DFT results

formula; space group; system; functional; remark; effective mass of electrons [m0]; measured
Y2Si2O7; P21/m; -; mBJ; doubtful; 4.26; -
CaAl₂S₄; #97; uniaxial strain ε = -0.8% along [100]; r2SCAN; doubtful; 0.55; -
NaLiZnTe₂; #156; +3% isotropic strain within the (0001) plane; GLLB-SC; -; 0.14; -
LaLuAl₂O₆; #123; -; TPSS; -; 0.48; -
Mg₂Al₂Se₅; #164; -; rev-vdW-DF2; -; 0.17; -
PSe₂; #5; -; rMS-RPBEl; -; 1.12; -
keatite (SiO₂); #96; -; r2SCAN; -; 0.53; SiO2 (amorphous): electron mass = 0.5 m_e (film, tunnelling effective mass, thermally grown thin oxide, Fowler-Nordheim tunnelling)
C₆H₂B₂F₂Se₄; #2; -; rVV10; doubtful; 0.96; -
Ba₂AuO₂I; #166; -; r2SCAN; -; 0.62; -
Sr₂GeO₄; #70; -; r2SCAN; -; 0.40; -
Li₃NbS₂Se₂; #35; +0.8% isotropic strain within the (100) plane; r2SCAN; -; 1.80; -
Rb₃SbF₆; #146; -; r2SCAN; doubtful; 2.05; -
Lu₆TeO₁₂; #148; -; PBEsol; -; 0.63; -
Sr₃NbN₃; #63; in the Ca₃NbN₃ lattice; vdW-DF-cx; -; 0.67; -
zinc blende CdSe; #216; -; PBEsol; -; 0.05; CdSe (F-43m): electron mass = 0.119 m_e (film, doped, 10.5 nm, 4.2 K, cyclotron resonance)
Au₂HgSiSTe₃; #8; -; HSE06; -; 0.15; -
Cs₄Ag₂PAs; #38; -0.8% isotropic strain within the (100) plane; PBEsol; doubtful; 0.36; -
Mg5TeSe4; Immm; +2% biaxial strain in the (100) plane; vdW-DF; doubtful; 0.29; -
Ba₂TlPCl₂; #187; +4.5% (0001) biaxial strain, out-of-plane dimension fixed; MS2; -; 0.43; -
PbSnS₂; #38; +2% isotropic strain within the (001) plane; r2SCAN+rVV10; doubtful: the k-points may have missed a band edge, or a crossing of bands; 0.22; -
GeBiSbTe₄; -; two-dimensional crystal; r2SCAN; -; 0.11; -
C₈H₆Cl₄; #2; -; rVV10; doubtful; 3.27; -
Cs₂SiF₆; #225; -; LDA; -; 0.47; -
YScO4; Cm; -0.5% biaxial strain in the (001) plane; rSCAN; -; 1.56; -
C5FeO5; C2/c; at 1.5 GPa; r2SCAN+D3(BJ); -; 3.56; -
BaAg2SiS3Se; Cmm2; -; WC; -; 0.21; -
B2SbAs; Cm; +1% uniaxial strain along [100]; HSE12s; -; 0.29; -
SrPb4O5; C2/m; -; PBEsol; doubtful; 0.29; -
C₁₂H₈AgN₅O₃; #5; under 2 GPa; rVV10; -; 2.10; -
BaIn₂O₄; #11; +1.6% (100) biaxial strain, out-of-plane dimension fixed; r2SCAN; -; 0.33; -
FrAg₂CuTe₂; #12; -; GAM; doubtful: it relaxed to a cell whose proportions differ from the given one's by over 8%; 0.29; -
ZrSSe; #186; -; r2SCAN; -; 0.70; -